Calculated properties

Crystal, Space group, System, Theory, Remark, Result, expt.
half-Heusler MgCuBi, -, (110)-plane biaxial strain: +0.75%, PET-OMAD-S (machine-learned potential), without LO-TO splitting, maximum zone-center phonon frequency (no LO-TO splitting) 192 1/cm, -
HgZn5Te6, Pm, -, PET-OMat-S (machine-learned potential), without LO-TO splitting, maximum zone-center phonon frequency (no LO-TO splitting) 176 1/cm, -
ordered In0.5AlGa0.5O3, Cm, -, DFT-PBE, doubtful, hole effective mass (harmonic mean over directions) 3.617 mₑ, -
Hg3SnS2Te2, P4/mmm, -, DFT-r2SCAN, -, formation energy -0.11 eV/atom, -
NaH, Fm-3m, +2.4% strain applied along the [001] axis, HSE06@PBE, -, calculated E_gap 4.80 eV, -
MoS2, -, "isolated sheet, uniaxially strained in-plane by +0.8%, normal to a shortest lattice vector", DFT-PBE, -, mean distance to the closest neighbouring atom 2.413 angstrom; thickness excluding van der Waals radii 3.121 angstrom; smallest first-neighbour distance of molybdenum 2.413 angstrom; d_max from Mo to its first coordination shell 2.420 angstrom; transverse in-plane strain ε_trans -0.193 %, -
WNi2Si3, Pmc21, -, DFT-PBE, -, formation energy -0.40 eV/atom, -
L11 NiCu, R-3m, -, DFT-PBEsol, without LO-TO splitting, maximum zone-center phonon frequency (no LO-TO splitting) 298 1/cm, -
K2NiF4-type Sr2RuO4, -, -, r²SCAN+rVV10, -, V/N 13.5 Å³/atom, "volume = 13.55 Å³/atom (100 K, diffraction)"
In2Ga4ScAlSe12, P1, (010)-plane biaxial strain: +0.75%, PBEsol0, -, calculated Eg (direct) 2.074 eV, -
Nb3Ge, Pm-3m, -, DFT (LDA), -, V/N 16.3 Å³/atom, Nb3Ge (Pm-3n): volume = 17.25 Å³/atom (diffraction)
SiSn, P3m1, -, DFT-PBEsol, -, compression modulus 57 GPa, -
GeInSbTe4, -, "isolated sheet, at the lattice parameters of GeBiSbTe4", DFT-r2SCAN, -, calculated E_gap 0.59 eV, -
BaZnCd2O4, P4/mmm, -, DFT-PBE, -, mass per unit volume 6.388 g cm⁻³; mean distance to the closest neighbouring atom 2.323 angstrom; unit cell dimension a 4.356 angstrom; c-axis length 6.735 angstrom; average of the 8 shortest interatomic distances from the Zn site 2.651 angstrom, -
γ-GaSe, R3m, -, r²SCAN+D3(BJ), -, compression modulus 31 GPa, GaSe (P-6m2): bulk modulus = 35.5 GPa (synchrotron X-ray diffraction in a diamond anvil cell)
Ni5Zn4Ga, P4/m, -3.6% strain applied along the [001] axis, DFT-PBE, -, DOS within ~0.2 eV of EF 0.446 states/eV per atom; E_strain 5.194 meV per atom; uniaxial stress (tension positive) -4.337 GPa, -